First-principles data

Al2 Ga1 Sb3 (P3m1)
functional: r²SCAN+D3(BJ)-ATM+SOC
calculated electronic band gap: 0.73 eV

Mo3 Se5 Te3 V1 (P3m1)
functional: rev-vdW-DF2
atomic volume: 22.2 A^3/atom

Mn3 Tl1 Zn2 (P4/mmm)
functional: revPBE
D(E) averaged from about 0.2 eV below to about 0.2 eV above EF: 0.672 states/eV per atom
electron spin polarization in an energy window around EF: -43.08 %
largest local spin magnetic moment μ_spin: 3.523 μ_B

ordered LiTa0.5Nb0.5O3 (C2), -1% biaxial strain in the (100) plane
functional: r²SCAN
calculated Eg^dir: 4.184 eV

ordered Al0.5Ga0.5 (P4/mmm), at 8 GPa
functional: LDA
remark: without LO-TO splitting
top zone-centre optical mode: 283 cm-1

Mn1 Se2 Zn1 (P-6m2)
functional: PBE
total magnetic moment per atom: 1.24 μB per atom

wurtzite CuI (P63mc)
functional: PBE
remark: doubtful
⟨ε∞⟩: 6.185
isotropically averaged refractive index n(λ → ∞): 2.487
lab value: CuI (F-43m): refractive index = 2.245 (at 1064 nm); CuI (zincblende, F-43m): electronic permittivity = 5.5

Au1 Ni2 Sn1 (Fm-3m)
functional: r²SCAN
remark: without LO-TO splitting
top zone-centre optical mode: 195 cm-1

BaSrZrPbO6 (Pmmm)
functional: SevenNet-0 (machine-learned potential)
lowest zone-center optical phonon frequency (negative if imaginary): -133.0 cm-1

C4 Si3 Ti1 (P3m1), -3% uniaxial strain along [11-20]
functional: LDA
electron band mass: 0.45 m0

ordered Ge0.875Sn0.125 (P3m1)
functional: PET-OMat-S (machine-learned potential)
lowest zone-center optical phonon frequency (negative if imaginary): 37.45 cm-1

alumotantite (AlTaO4), +1.6% biaxial strain in the (010) plane, other dimensions held
functional: PBEsol
⟨dNN⟩: 1.914 Å
distance from aluminum to the closest atom in its first coordination shell: 1.911 Å
longest Al bond length in the first coordination shell: 1.935 Å

ordered CrW0.5Mo0.5N2 (Pmm2), -0.75% biaxial strain in the (001) plane
functional: r²SCAN
D(E) averaged from about 0.2 eV below to about 0.2 eV above EF: 0.439 states/eV per atom
electron spin polarization in an energy window around EF: 66.59 %
largest local spin magnetic moment μ_spin: 2.190 μ_B

Al2 N1 P1 (P3m1)
functional: PBEsol
atomic volume: 14.9 A^3/atom

WMoS2Se2 (P-6m2)
functional: GFN1-xTB (tight binding)
remark: doubtful: it relaxed to a cell whose proportions differ from the given one's by over 8%
electron band mass: 0.83 m0

Ca1 Cd1 Cl4 (C2/m)
functional: PBE+D3(BJ)
atomic volume: 26.0 A^3/atom

Ba2 O6 Sn1 Zr1 (P4/mmm), -1.2% biaxial strain in the (001) plane
functional: mBJ
mh* (harmonic average over directions): 1.775 m0

Ga1 In2 Sb3 (Imm2)
functional: PBEsol+D3
remark: without LO-TO splitting
top zone-centre optical mode: 212 cm-1

B3 Co1 Ni1 Rh5 (Cm)
functional: PBE
atomic volume: 11.1 A^3/atom

ordered BaZr0.5Ti0.5O3 (P4/mmm)
functional: PBE
length of lattice vector a: 4.153 Å
unit-cell edge length c: 8.235 Å
calculated density: 5.960 g cm⁻³
⟨dNN⟩: 2.200 Å

TaNbW2 (P2/m), -3% uniaxial strain along [100], other dimensions held
functional: PBE
D(E) averaged from about 0.2 eV below to about 0.2 eV above EF: 0.624 states/eV per atom

MgAl2O4 spinel (Fd-3m)
functional: PBEsol
remark: without LO-TO splitting
top zone-centre optical mode: 746 cm-1
lab value: highest zone-centre phonon = 782 cm⁻¹ (cubic spinel, single crystal, Raman spectroscopy)

Mg2CrGaO5 (P63/mmc)
functional: r²SCAN
largest local spin magnetic moment μ_spin: 3.000 μ_B

ordered In0.25Ga0.25Al0.5Sb (P-4m2)
functional: r²SCAN
Debye temperature derived from elastic moduli: 258.3 K

Cd1 Hg5 Se6 (C2)
functional: r²SCAN+D4
remark: doubtful: it includes the strain energy of another functional's geometry
ΔHf: -0.29 eV per atom

Ba2 O6 Sn1 Ti1 (Pmm2), +2.4% biaxial strain in the (100) plane, other dimensions held
functional: GLLB-SC
calculated Eg^dir: 3.505 eV

NaAuH2O2 (Pm)
functional: PBEsol
ΔHf: -0.70 eV per atom

L10 NiZn (P4/mmm), +3% biaxial strain in the (001) plane
functional: PBE
calculated electronic band gap: 0.00 eV

Ag1 Al2 Cu1 Sc4 (P4/mmm), +1% biaxial strain in the (001) plane
functional: MACE-MPA-0 (machine-learned potential)
atomic volume: 19.6 A^3/atom

Ga9 Ni2 Sr1 (P6/mmm)
functional: PBE
largest local spin magnetic moment μ_spin: 0.000 μ_B

Cu2 In1 (P-3m1)
functional: vdW-DF-cx
remark: doubtful
⟨vF⟩: 10.17 10⁵ m/s

Au2In3Sb (R3m), -0.75% biaxial strain in the (0001) plane
functional: PBEsol
perpendicular strain ε⊥ along the (0001) normal: 1.123 %